{"formula": "Pt₈Fe₂Mn", "sg": "C2/m, #12", "xc": "MACE-MPA-0 (machine-learned potential)", "cell volume per atom [Å³/atom]": 15.0}
{"formula": "Ti2Pt", "sg": "I4/mmm", "xc": "r2SCAN+SOC", "cell volume per atom [Å³/atom]": 15.8}
{"formula": "Mo₂As₃", "sg": "P2₁/m, #11", "xc": "PET-MAD-S 1.6 (machine-learned potential)", "cell volume per atom [Å³/atom]": 18.3}
{"formula": "Ag₂MgSiTe₄", "sg": "I-42m, #121", "xc": "GGA-PBEsol", "cell volume per atom [Å³/atom]": 30.4}
{"formula": "C14 Cr₂Ti", "xc": "r2SCAN meta-GGA", "cell volume per atom [Å³/atom]": 13.2, "experimental value": "volume = 14.05 Å³/atom (diffraction)"}
{"formula": "Cd₃BeTe₄", "sg": "I-42m, #121", "xc": "r2SCAN meta-GGA", "cell volume per atom [Å³/atom]": 31.6}
{"formula": "Mg₄SeSTe₂", "sg": "I-4, #82", "xc": "SCAN+rVV10", "cell volume per atom [Å³/atom]": 28.3}
{"formula": "InBiTeS₂", "sg": "Pm, #6", "xc": "HSE06+D3(BJ)", "cell volume per atom [Å³/atom]": 25.7}
{"formula": "In₄IrLa", "sg": "Pmma, #51", "xc": "PET-OMAD-S (machine-learned potential)", "cell volume per atom [Å³/atom]": 22.9}
{"formula": "CoRh₄", "sg": "R-3m, #166", "xc": "MACE-MPA-0 (machine-learned potential)", "cell volume per atom [Å³/atom]": 13.7}
{"formula": "RuCo₃Zr₄Si₄", "sg": "P-1, #2", "xc": "r2SCAN meta-GGA", "cell volume per atom [Å³/atom]": 15.0}
{"formula": "Ni₃Pt₂GeSi₃", "sg": "Amm2, #38", "xc": "r2SCAN meta-GGA", "cell volume per atom [Å³/atom]": 13.0}
{"formula": "GaAlP2", "sg": "P21/m", "xc": "GGA-PBEsol", "cell volume per atom [Å³/atom]": 20.6}
{"formula": "Sn₂Cu₃Pd₄", "sg": "C2/m, #12", "xc": "r2SCAN meta-GGA", "cell volume per atom [Å³/atom]": 15.0}
{"formula": "La3LuW6O24", "sg": "P1", "xc": "GGA-PBEsol", "cell volume per atom [Å³/atom]": 14.5}
{"formula": "Bi₂Si₂O₇", "sg": "C2/m, #12", "xc": "HSE06 hybrid DFT", "cell volume per atom [Å³/atom]": 13.9}
{"formula": "Mg2CdSe3", "sg": "C2/m", "xc": "r2SCAN meta-GGA", "cell volume per atom [Å³/atom]": 21.4}
{"formula": "ScNiPt4", "sg": "Cmmm", "xc": "r2SCAN meta-GGA", "cell volume per atom [Å³/atom]": 16.4}
{"formula": "Co₂Hf₃Si₂Ge", "sg": "Cmc2₁, #36", "xc": "SOGGA", "cell volume per atom [Å³/atom]": 14.9}
{"formula": "CrFe3Sb4", "sg": "P-3m1", "xc": "MACE-MPA-0 (machine-learned potential)", "cell volume per atom [Å³/atom]": 18.3}
{"formula": "La₃NPSb", "sg": "P2₁/m, #11", "xc": "GGA-PBEsol", "cell volume per atom [Å³/atom]": 29.2}
{"formula": "Sn₂Ga₂Y₃", "sg": "C2/m, #12", "xc": "PET-OMat-S (machine-learned potential)", "cell volume per atom [Å³/atom]": 25.0}
{"formula": "Ba₆As₄BiSb", "sg": "P31m, #157", "xc": "BEEF-vdW", "cell volume per atom [Å³/atom]": 40.2}
{"formula": "Ga₂ZnPo₃Te", "sg": "Cm, #8", "xc": "PET-MAD-S 1.6 (machine-learned potential)", "cell volume per atom [Å³/atom]": 32.4}